First-principles data

PdSe [P63/mmc], (11-20) surface, 7.6 Å film
functional: AM05
electronic density of states near the Fermi level (within about 0.2 eV): 0.707 states/eV per atom

zinc-blende cadmium(II) telluride [F-43m, No. 216], (110) slab, film thickness 7.0 Å
functional: PBE0@PBE
EA: 3.27 eV
measured: CdTe (zinc blende, F-43m): electron affinity 4.3 eV

ordered GaAs₀.₅Sb₀.₅ [P3m1, No. 156], (11-20) slab, film thickness 8.4 Å
functional: PBE
surface formation energy: 0.36 J m⁻²

LaYGa2O6 [I-42m]
functional: PBE
remark: doubtful: the cell and its end members may not have kept one structure
alloy formation enthalpy from the I4/mcm parent compounds LaGaO₃ and YGaO₃: -0.536 meV/atom

AlBNSb [R3m, No. 160], neutral boron vacancy, supercell of 28 atoms
functional: PBEsol
average displacement of first-nearest-neighbor atoms away from the defect site: 0.232 angstrom
displacement d_max of the most displaced host atom: 0.232 angstrom

IrPtSi₂ [P2₁/m, No. 11]
functional: PW91
volume per atom: 15.1 Å^3/atom

orthorhombic caesium lead bromide, (010) slab, film thickness 4.5 Å
functional: HSE06
EA: 2.30 eV

ordered Cd₀.₂₅Zn₀.₇₅S [P3m1, No. 156]
functional: PBE0
calculated largest gap near EF: 3.498 eV
calculated HOMO-LUMO gap: 3.498 eV
measured: Cd0.25Zn0.75S (alloy, P63mc): band gap 3.2 eV (film, optical absorption)

SnSe₂ (stannic selenide), neutral tin vacancy in a sheet, supercell of 36 atoms
functional: HSE06
ionization potential (IP): 6.23 eV

ordered TaAs₀.₅P₀.₅ [Imm2, No. 44], (010) slab, film thickness 5.1 Å
functional: PBE
remark: doubtful: it includes the strain energy of another functional's geometry
surface formation energy: 2.70 J m⁻²

AlCoCuTi [Pmm2, No. 25]
functional: LDA
remark: doubtful: it includes the strain energy of another functional's geometry
formation energy: -0.24 eV per atom

MoN (molybdenum mononitride) [P6₃/mmc, No. 194], vanadium-on-molybdenum substitution (site 2 of 2), 1-in-16 replacement
functional: LDA
a: 2.816 angstrom
c-axis lattice parameter: 11.20 angstrom
average distance from the dopant site to its 6 nearest neighbors: 2.138 angstrom
ΔV_atom/V_atom: -0.813 %

AlGaO₃ [R3c, No. 161]
functional: PBE
volume per atom: 9.5 Å^3/atom

Se₆Sn₂Zr, 2D sheet
functional: HSE03
calculated VBM–CBM gap: 0.85 eV

ordered AlSe₀.₅S₀.₅ [Pmn2₁, No. 31], (100) slab, film thickness 7.5 Å
functional: r2SCAN
EA: 3.90 eV

Pb₃Sn [P6₃/mmc, No. 194], (0001) slab, film thickness 11.3 Å
functional: PBEsol
calculated VBM–CBM gap: 0.00 eV